- Ti2GeC MAX phase in P63/mmc: DFT (PBE) volume per atom 13.4 Å^3/atom
- HgTlCl3 in Pnma, using the r2SCAN-rVV10 relaxed structure: PBE0 calculated electronic band gap 4.16 eV; vs experimental value: band gap 2.74 eV (single crystal, 292 K, optical absorption edge)
- post-perovskite PtCaO3: HSE06+D3 volume per atom 11.0 Å^3/atom; vs experimental value: volume 11.40 Å³/atom (diffraction)
- Cu2BaGeS4 in P3_121, r²SCAN-relaxed geometry: HISS calculated direct gap E_g^dir 2.98 eV; vs experimental value: band gap 2.49 eV (UV-vis diffuse reflectance)
- Nb2Bi2SrO9 in Cmc2_1: PBE+D3 unit-cell parameter a 24.898 Å, b-axis lattice constant 5.569 Å, lattice constant c 5.581 Å; vs experimental value: a = 25, b = 5.506, c = 5.506 Å (diffraction, on the paper's own axes)
- rock-salt AgF in Fm-3m: rVV10 unit-cell parameter a 4.979 Å; vs experimental value: a = 4.92 Å (rocksalt, 298 K)
- Mn2Ta in P6_3/mmc: OFR2 volume per atom 12.9 Å^3/atom; vs experimental value: volume 13.26 Å³/atom (diffraction)
- KAsSe2 in Cc, on the r2SCAN+rVV10 structure: QSGW calculated direct gap E_g^dir 3.45 eV
- HoPt2 in Fd-3m: r2SCAN+D4 unit-cell parameter a 7.594 Å; vs experimental value: a = 7.586 Å (diffraction)
- ZB GaAs: RPBE second-order elastic constant C33 92.5 GPa, second-order elastic constant C44 48.8 GPa, second-order elastic constant C66 48.8 GPa; vs experimental value: C44 59.4 GPa (zincblende, single crystal, pure)
- YIG (Fe5Y3O12): HSEsol bulk modulus K 176 GPa; vs experimental value: bulk modulus 163.97 GPa (garnet, cubic, 293 K, adiabatic, from single-crystal elastic constants, ultrasonic pulse)
- L21 MnFe2Si: vdW-DF2 unit-cell parameter a 5.696 Å; vs experimental value: a = 5.669 Å (X-ray diffraction)
- FeOCl in Pmmn: r2SCAN, Reuss's bound, as under hydrostatic pressure bulk modulus K 16 GPa; vs experimental value: bulk modulus 45 GPa (FeOCl type, 6 K, XRD equation of state)
- quartz-type GaAsO4: revPBE+D3 heat of formation -1.40 eV per atom; vs experimental value: formation enthalpy -240.6 kcal/mol (298 K)
- tetragonal perovskite TiBaO3: DFT-LDA volume per atom 12.3 Å^3/atom; vs experimental value: volume 12.86 Å³/atom (diffraction)
- FeTi in Pm-3m: vdW-DF2 net magnetization 0.00 Bohr magnetons per atom
- rock-salt SrSe in Fm-3m: DFT (PBEsol) heat of formation -2.08 eV per atom; vs experimental value: formation enthalpy -385.8 kJ/mol, or -1.999 eV/atom (298 K)
- Y5Pb3 in P63/mcm: PBE0 unit-cell parameter a 9.016 Å, lattice constant c 6.646 Å
- chalcopyrite CdSiAs2: B3LYP heat of formation -0.19 eV per atom; vs experimental value: formation enthalpy -74.5 kJ/mol, or -0.193 eV/atom
- CoLuC2 in Amm2: vdW-DF2 volume per atom 12.2 Å^3/atom
- rock-salt BaSe in Fm-3m: rev-vdW-DF2 rigidity modulus μ of the isotropic aggregate 22.6 GPa, polycrystalline elastic modulus E 56.8 GPa, isotropic Poisson ratio ν 0.257, second-order elastic constant C11 92.4 GPa, second-order elastic constant C12 12.4 GPa, second-order elastic constant C13 12.4 GPa
- orthorhombic PtSi in Pnma: RPBE unit-cell parameter a 5.684 Å, b-axis lattice constant 3.650 Å, lattice constant c 6.021 Å; vs experimental value: a = 5.595, b = 3.603, c = 5.932 Å (diffraction, on the paper's own axes)
- hexagonal Sc3In in P63/mmc: r2SCAN+rVV10 net magnetization 0.47 Bohr magnetons per atom; vs experimental value: saturation moment per atom 0.05 μB
- Al3SrLiN4 in P-1: optB86b-vdW heat of formation -1.34 eV per atom
- monoclinic CrCl3: r2SCAN+rVV10 cohesive energy 3.51 eV per atom; vs experimental value: CrCl3 (phase not stated): cohesive energy 3.19 eV per atom (heats of formation)
- WCoBa2O6 in Fm-3m: revPBE high-frequency dielectric constant ε_∞ 6.83
- dolerophanite (Cu2O5S): r2SCAN+U volume per atom 11.9 Å^3/atom; vs experimental value: volume 11.94 Å³/atom (diffraction)
- Au2LaGe2 in I4/mmm: r2SCAN meta-GGA heat of formation -0.64 eV per atom
- cubic TiSrO3: PBE+D3 (remark: the highest polar mode's) TO(Γ) frequency 529 1/cm
- ottemannite Sn2S3: vdW-DF3-opt2 calculated direct gap E_g^dir 0.52 eV
- rutile CrO2 in P4_2/mnm: r2SCAN meta-GGA volume per atom 9.4 Å^3/atom; vs experimental value: volume 9.50 Å³/atom (diffraction)
- B2 AgSc in Pm-3m: BLYP unit-cell parameter a 3.482 Å; vs experimental value: a = 3.412 Å (diffraction)